DFT (PBE) run on monoclinic ZrO₂, biaxially strained by +1.5% in the (001) plane finished: mean atomic volume = 12.2 Å^3/atom [experiment: unstrained ZrO2 (P21/c): volume = 11.88 Å³/atom (diffraction)]
Stillinger-Weber (force field) run on CdZn3S4 (P3m1), +0.8% uniaxial strain along [0001] finished: mean atomic volume = 21.0 Å^3/atom
DFT (PBE) run on Cd5Se2Te3 (I-4m2), at 1 GPa finished: mean atomic volume = 32.8 Å^3/atom
DFT-LDA run on gamma-CuTi-type TiAg, ε_[100] = +0.75%, uniaxial finished: mean atomic volume = 16.1 Å^3/atom [experiment: unstrained TiAg (P4/mmm): volume = 17.17 Å³/atom (diffraction)]
DFT (PBEsol) run on C (No. 227) finished: mean atomic volume = 5.6 Å^3/atom [experiment: volume = 5.67 Å³/atom (diffraction)]
rigid-ion Morse (force field) run on Ba₂TiSnO₆ (No. 25), biaxially strained by +2.4% in the (100) plane (remark: doubtful) finished: mean atomic volume = 13.8 Å^3/atom
PET-OMat-S (machine-learned potential) run on LaIrSi3 (I4mm), -2% biaxial strain in the (001) plane finished: mean atomic volume = 17.8 Å^3/atom [experiment: unstrained LaIrSi3 (I4mm): volume = 17.99 Å³/atom (diffraction)]
DFT (PBEsol) run on Gd₂O₃ (No. 115) finished: mean atomic volume = 15.9 Å^3/atom [experiment: Gd2O3 (Ia-3): volume = 15.70 Å³/atom (diffraction)]
Stillinger-Weber (force field) run on ordered Hg₀.₅Zn₀.₅Te (No. 156) finished: mean atomic volume = 30.9 Å^3/atom
PET-OMat-S (machine-learned potential) run on SrCd₃F₈ (No. 221), at a pressure of 8 GPa finished: mean atomic volume = 13.4 Å^3/atom
BLYP run on TlBiS₂ (No. 166), at a pressure of 1.5 GPa finished: mean atomic volume = 29.0 Å^3/atom [experiment: TlBiS2 (R-3m) at ambient pressure: volume = 26.59 Å³/atom (295 K, diffraction)]
PET-OMAD-S (machine-learned potential) run on ordered In₀.₈Ga₀.₂Sb (No. 160), ε_[112̄0] = +1%, uniaxial finished: mean atomic volume = 33.6 Å^3/atom
PET-OMAD-S+D3(BJ) (machine-learned potential) run on Sr₂HfZrO₆ (No. 225), at a pressure of 15 GPa finished: mean atomic volume = 12.7 Å^3/atom
PET-MAD-S 1.6 (machine-learned potential) run on RuPtCu₂Al₈ (No. 21), biaxially strained by -2.25% in the (001) plane finished: mean atomic volume = 14.8 Å^3/atom
GFN1-xTB (tight binding) run on TiMo₃S₄Se₄ (No. 25), biaxially strained by +3% in the (010) plane (remark: doubtful: it relaxed to a cell whose proportions differ from the given one's by over 8%) finished: mean atomic volume = 19.7 Å^3/atom
PET-MAD-S 1.6 (machine-learned potential) run on Pb₂InNbO₆ (No. 123) finished: mean atomic volume = 13.8 Å^3/atom